Ti2VMoS8 (Pmm2) / rev-vdW-DF2 / density of states within about 0.4 eV of the Fermi energy: 0.493 states/eV per atom
W2S2SeTe, two-dimensional (2D) nanosheet / GW (G0W0@r2SCAN) / calculated bandgap energy: 2.3 eV
Al2Zr2Se3S3 (Pm), on the lattice of Sc2Zr2Se3S3 / rev-vdW-DF2 / calculated bandgap energy: 0.0 eV
IrSn4 (Ccce), -2.4% biaxial strain in the (010) plane / r2SCAN (remark: doubtful) / density of states within about 0.2 eV of the Fermi energy: 0.289 states/eV per atom
LuMoO4 (C2/c) / PET-OMat-S (machine-learned potential) / lowest q = 0 optical phonon frequency ν_opt (minus sign if imaginary): 100.1 1/cm
Al2B6N5P3 (P3m1), +2% uniaxial strain along [1-100] / GFN1-xTB (tight binding) / atomic volume: 10 Å³/atom
MgCu2SiSe4 (Pmn2_1), +0.5% uniaxial strain along [010] / CHGNet 0.3.0 (machine-learned potential) / atomic volume: 23 Å³/atom [experiment: unstrained MgCu2SiSe4 (Pmn21): volume = 21.98 Å³/atom (293 K, diffraction)]
ordered Cd0.6Hg0.4S (Imm2), +1.5% biaxial strain in the (001) plane / PBEsol / calculated Eg^dir: 0.249 eV
Sc4Li3Zn (P4/mmm) / r2SCAN / density of states within about 0.2 eV of the Fermi energy: 1.162 states/eV per atom
CClN (I4mm), at 1.5 GPa / vdW-DF3-opt1 / CBM effective mass: 1.12 m0
LiFeBr2I2 (C2), -1.5% biaxial strain in the (001) plane / PBEsol+SOC / maximum spin magnetic moment on a single atom: 3.583 μB / maximum absolute m_orb over all atomic sites: 0.099 μB
CsLuZnF6 (P312) / PBEsol / CBM effective mass: 0.56 m0